{"compound": "Ag4CuAuNb2Te8", "space_group": "I-4m2", "system": "at 3 GPa", "method": "DFT (PBEsol)", "atomic volume [Å3/atom]": 27.0}
{"compound": "trigonal NaCrS₂", "space_group": "P3̄m1, No. 164", "system": "on the lattice of NaRhS2", "method": "r²SCAN-L", "magnetic moment [μB per atom]": 0.75}
{"compound": "tetragonal PtS", "space_group": "P4₂/mmc, No. 131", "method": "GFN1-xTB (tight binding)", "remark": "doubtful: it relaxed to a cell whose proportions differ from the given one's by over 8%", "atomic volume [Å3/atom]": 18.6, "measured": "volume = 18.36 Å³/atom (diffraction)"}
{"compound": "trigonal CdZn₇Te₈", "space_group": "P3m1, No. 156", "method": "DFT (PBEsol)", "atomic volume [Å3/atom]": 28.7}
{"compound": "hexagonal Bi₂Ge₃O₉", "space_group": "P6₃/m, No. 176", "system": "+1% biaxial strain in the (0001) plane", "method": "M06-SX", "calculated minimum direct band gap [eV]": 4.919}
{"compound": "rhombohedral LiSc₄Ru₂", "space_group": "R3̄m, No. 166", "method": "HISS", "atomic volume [Å3/atom]": 18.9}
{"compound": "hexagonal TlLuTe₂", "space_group": "P6₃/mmc, No. 194", "system": "on the lattice of CsLuTe2", "method": "DFT (PBEsol)", "bulk modulus K [GPa]": 17}
{"compound": "trigonal SrCaAu₂Ga₂", "space_group": "P3̄m1, No. 164", "system": "-3% uniaxial strain along [0001]", "method": "hybrid DFT (HSE06)", "calculated VBM–CBM gap [eV]": 0.00}